First-principles data

Calculations on rock salt AgBr (space group Fm-3m) with AM05 yield an average electron effective mass of 0.20 m0. Experiment gives AgBr (Fm-3m) an electron mass of 0.289 m_e.

With PET-OMAD-S (machine-learned potential), we obtain for WZr3HfC5 (space group R3m) (+3% [11-20] uniaxial strain) an elastic strain energy of 11.80 meV atom⁻¹ and a uniaxial stress (+ tensile, − compressive) of 10.44 GPa.

With PBEsol, we obtain for Ga2Sr (space group P6/mmm) (-3% [1-100] uniaxial strain) a lowest q = 0 optical phonon frequency ν_opt (minus sign if imaginary) of 68.62 cm-1.

With PBE, we obtain for FeNaN (space group P6_3mc) ((10-10) plane strained biaxially by -0.5%) a theoretical band gap of 0.28 eV.

With PBEsol, we obtain for NbTaLi2O6 (space group R3) ((0001) plane strained biaxially by -1%) a perpendicular strain ε⊥ along the (0001) normal of 0.354 %.

Calculations on CoRu3 (space group Pmm2) with LDA yield a density of states within about 0.2 eV of the Fermi energy of 1.058 states/eV per atom, a mean carrier speed at the Fermi energy of 3.672 10⁵ m/s and a highest spin moment of any atom of 0.000 μB.

With HSE06@PBE, we obtain for a sheet of SnBi2Te4 (on the lattice of GeBi2Te4) a conduction band minimum below the vacuum level of 3.80 eV.

With PBE, we obtain for WC (space group P6_3mc) a formation energy of 0.46 eV per atom. As measured, WC (P-6m2) has a formation enthalpy of -40.1 kJ/mol (at 298 K, by combustion calorimetry).

With PBEsol, we obtain for PtAs2 (space group Pa-3) a V/N of 17.9 Å^3/atom. Experiment gives PtAs2 (Pa-3) a volume of 17.70 Å³/atom (diffraction).

With PET-OMat-S (machine-learned potential), we obtain for VTaAl2O8 (space group Cm) a lowest q = 0 optical phonon frequency ν_opt (minus sign if imaginary) of 76.85 cm-1.

Calculations on Ta3ZrSi4 (space group Pmm2) with LDA yield a distance from Si to its farthest first-shell neighbor of 2.995 angstrom.

With r2SCAN, we obtain for Co2LiF7 (space group C2/c) a net magnetization of 0.00 μB per atom.

Calculations on Au3Y3Sb4 (space group I-43d) ((001) in-plane biaxial strain of +2.4%, no out-of-plane cell relaxation) with r²SCAN+rVV10 yield a theoretical smallest direct gap of 0.791 eV.

Calculations on Bi2Cu3Au3 (space group Amm2) with PET-OMAD-S (machine-learned potential) yield a formation energy of 0.07 eV per atom.

With PBE+D3(BJ), we obtain for Ga2SeS (space group P-3m1) a G_VRH of 20.15 GPa, a Young's modulus (Voigt–Reuss–Hill average) of 50.12 GPa, an elastic stiffness coefficient c11 of 100.7 GPa, an elastic stiffness coefficient c12 of 25.76 GPa and an elastic stiffness coefficient c13 of 9.93 GPa.

Calculations on Au2P3 (space group C2/m) (under 6 GPa pressure) with r2SCAN yield a theoretical band gap of 0.00 eV.

Calculations on ZrHf3CN3 (space group Pmm2) with PBEsol yield a cell parameter a of 3.210 angstrom, a cell parameter along the b axis of 4.526 angstrom, a c of 6.429 angstrom, a theoretical density of 12.10 g/cm3, a mean nearest-neighbour distance of 2.252 angstrom and a min. Zr–1NN distance of 2.263 angstrom.

Calculations on HfZrPb2O6 (space group Amm2) with PBEsol yield an average electron effective mass of 0.34 m0.

Calculations on NbZrCaKO6 (space group F-43m) with PBEsol yield a formation energy of -2.93 eV per atom.

Calculations on YCs3Br6 (space group Fm-3m) (under 6 GPa pressure) with PET-OMAD-S+D3(BJ) (machine-learned potential) yield a V/N of 34.6 Å^3/atom.

With PBE, we obtain for a two-dimensional (2D) nanosheet of AuSb a mean nearest-neighbour distance of 2.735 angstrom, a thickness between the outermost atoms of 2.722 angstrom, a cell parameter a of 4.744 angstrom and a mean distance d_avg of the 8 nearest atoms from the Au site of 3.045 angstrom.

With PBE, we obtain for Sn3NiTb (space group Pm-3m) a V/N of 22.6 Å^3/atom.

With SevenNet-0 (machine-learned potential), we obtain for Ni4N (space group R-3m) a formation energy of 0.20 eV per atom.

Calculations on NiFe3B4 (space group Pm) ((010) plane strained biaxially by +1.6%) with PBE yield a net magnetization of 0.34 μB per atom.